DFT results

With r²SCAN, we obtain for a (101)-oriented B3HfTa surface (space group Cmcm, orthorhombic) a work function φ of 4.09 eV.

With PET-MAD corrected by r2SCAN+rVV10, by classical dynamics, we obtain for Na5SbSe8W (space group Pnc2, orthorhombic) a Na diffusion activation energy E_a (2% of Na sites vacant, MD with a DFT-corrected MLIP) of 0.15 eV, a log₁₀ D_tr of Na (or upper bound) at 600 K for a vacancy fraction of 2% on its sublattice (classical MD, DFT-corrected potential) of -4.94 cm²/s and a log₁₀ σ_Na (ionic, 600 K, 2% of Na sites vacant, value or upper limit) of -0.14 log₁₀ of S/cm.

Calculations on smithsonite (ZnCO3) (space group R-3c) with HSE06 with spin-orbit coupling where it matters, at 300 K yield a m*_DOS,e (HSE06) of 1.15 m0.

Calculations on Al2OTe2 (space group P-3m1, trigonal) with r2SCAN+rVV10 yield a net magnetic moment μ of 0.00 μ_B/atom.

With r2SCAN+rVV10, we obtain for TlHf2Se4 (space group Cmcm) a cell volume per atom of 28.6 Å^3/atom.

With r²SCAN, we obtain for a (110)-oriented CdCu2Ge3S8 surface (space group P2, monoclinic) (remark: may be polar) a surface energy of 0.41 J m-2.

Calculations on Y2Th4SnSe12 (space group C2/m) with r2SCAN+rVV10, harmonic yield a min. optical phonon freq. at Γ (DFT-r2SCAN, neg. if imag.) of 24 1/cm, a highest Γ-point phonon frequency without LO-TO splitting (r2SCAN) of 204 1/cm, a r2SCAN minimum phonon frequency ω_min over cell-doubling modes (< 0 if imaginary) of 11 1/cm, a max. imag. phonon freq. (r2SCAN, listed as negative, 0 if none) of 0 1/cm, an upper limit of the r2SCAN phonon spectrum of 221 1/cm and an average phonon frequency (r2SCAN) of 121 1/cm.

With PBEsol, we obtain for HfO9RbY3Zr (space group P21/m, monoclinic) a shear modulus μ of 66 GPa and a modulus of elasticity in tension of 168 GPa.

Calculations on NPt2Zr2 (space group P-3m1, trigonal) with r²SCAN yield a bulk modulus B of 166 GPa.

With r²SCAN, we obtain for C8Hf2O8YZr10 (space group R-3m, rhombohedral) a bulk modulus B of 138 GPa.

Calculations on a H interstitial defect in Ni24OsRu3Zn4 (space group Cmmm, orthorhombic) with r²SCAN yield an interstitial hydrogen binding energy of -0.06 eV, a relaxation volume of one H interstitial of 2.0 Å³, a net cell magnetic moment change ΔM for one added H atom of -0.58 μB and a net magnetic moment reduction caused by one added H atom of 0.58 μB.

With r²SCAN, we obtain for a (11-26)-oriented Nb5Os2W surface (space group R-3m, rhombohedral) a surface energy of 3.13 J m-2.

With r²SCAN, we obtain for a (101)-oriented Al2CTe surface (space group I-42d, tetragonal) (remark: may be polar) a surface energy of 1.18 J m-2.

Calculations on a (101)-oriented PbPtTl surface (space group P4/nmm, tetragonal) with r2SCAN+rVV10 yield a work function φ of 3.92 eV.

With r²SCAN, we obtain for a (100)-oriented O15Sr3Ta5 surface (space group P4/mbm, tetragonal) a r2SCAN molecular adsorption energy of CH4 of -0.17 eV.

With r²SCAN, we obtain for the (130) surface of Na2ZnSe2 (space group Ibam) a surface energy of 0.37 J m-2.

Calculations on a dilute In solute in InIr24Ni11 (space group Pmmm, orthorhombic) with r²SCAN (remark: with the In on Ir) yield a dopant heat of solution ΔH_sol of 0.19 eV, an enthalpy of solution of the dopant at saturation of 0.61 eV, a change in supercell volume induced by a single dopant atom of 4.9 Å³ and a dopant–vacancy binding energy of 0.15 eV.

Calculations on As2BaHf (space group R-3m, rhombohedral) with r2SCAN+rVV10 yield a calculated bandgap energy of 0.00 eV.

In the lab, AuCaSb (P63/mmc) shows a volume of 23.85 Å³/atom (diffraction). With r²SCAN, we obtain for AuCaSb (space group P63mc, hexagonal) a cell volume per atom of 25.1 Å^3/atom.

Calculations on a (310)-oriented GaS4Y5 surface (space group I4/m, tetragonal) with r²SCAN yield a surface energy of 0.75 J m-2.

Calculations on Re5Sc3W (space group Imma, orthorhombic) with r²SCAN yield a bulk modulus B of 230 GPa.

With r²SCAN, we obtain for La4Sc4PS10Cl (space group P1) an E_f of -2.31 eV atom⁻¹.

With r²SCAN, we obtain for a neutral Co vacancy in Co5Al3Ge2 (space group R-3m) a change in total supercell magnetisation on introducing a vacancy of -0.46 μB.

Calculations on Cl4HIn5O6 (space group P21/m, monoclinic) with G₀W₀@r2SCAN yield a calculated QP gap at the G0W0 level of 2.62 eV.

Calculations on GaIn5NaPt3 (space group P-3m1, trigonal) with r2SCAN+rVV10 yield a density of 9.18 g/cm^3, an E_coh of 4.07 eV atom⁻¹ and a DOS at E_F of 0.416 per eV per atom.

With HSE06, we obtain for PrGaO3 (space group R-3c) an E_f of -2.73 eV atom⁻¹.

Calculations on LaNiRu (space group Imma, orthorhombic) with PBEsol yield a net magnetic moment μ of 0.00 μ_B/atom.

With r²SCAN, we obtain for Pa2MnCo5B2 (space group P4/mbm) a cell volume per atom of 12.8 Å^3/atom.

Calculations on MoAlSi (space group Fdd2) with BEEF-vdW yield a net magnetic moment μ of 0.00 μ_B/atom.

Calculations on C3Hf3NV (space group I4132, cubic) with r²SCAN (remark: the magnetic order is undecided) yield a maximum on-site magnetic moment of 0.80 μB, a magnetization of 0.00 T, a magnitude of the spin polarisation P at the Fermi energy of 0.00 % and an E(lowest non-FM order) − E(FM) of -3 meV per magnetic atom.

With r²SCAN, we obtain for a (331)-oriented AlLiPt2 surface (space group Fm-3m, cubic) a work function φ of 4.21 eV.

With r2SCAN+rVV10, we obtain for a neutral Se vacancy in Cd2CuInSe4 (space group Cm, monoclinic) a change in total supercell magnetisation on introducing a vacancy of 0.00 μB.